* Fe$_{8}$As (space group I4/mmm): r2SCAN volume 12 Å3/atom
* tetragonal NdNi2Si2 (space group I4/mmm, tetragonal): r2SCAN volume 16 Å3/atom; vs expt.: volume 15.58 Å³/atom (diffraction)
* barium nickel tungstate (space group P$\bar{3}$m1): r²SCAN+U volume 15 Å3/atom; vs expt.: Ba2NiWO6 (Fm-3m): volume 13.12 Å³/atom (diffraction)
* Fe$_{2}$AgCl$_{8}$ (space group C2/m): r²SCAN+U volume 30 Å3/atom
* Fe$_{2}$CoSe$_{4}$ (space group I$\bar{4}$2m): r²SCAN+rVV10 volume 23 Å3/atom
* Ta2NbNi9 (space group I4/mmm): r2SCAN volume 12 Å3/atom
* BeK$_{4}$As$_{2}$ (space group R$\bar{3}$m): r2SCAN volume 34 Å3/atom; vs expt.: volume 34.33 Å³/atom (diffraction)
* PbNa$_{2}$I$_{4}$ (space group I4/mmm): r2SCAN volume 39 Å3/atom
* NaSbTeO$_{6}$ (space group R3): r2SCAN volume 15 Å3/atom
* InZrRu$_{2}$ (space group Fm$\bar{3}$m): r2SCAN volume 17 Å3/atom
* MgAg2Sn (space group Pmma): PBE volume 20 Å3/atom
* Zr2InH (space group I4/mcm): r2SCAN volume 18 Å3/atom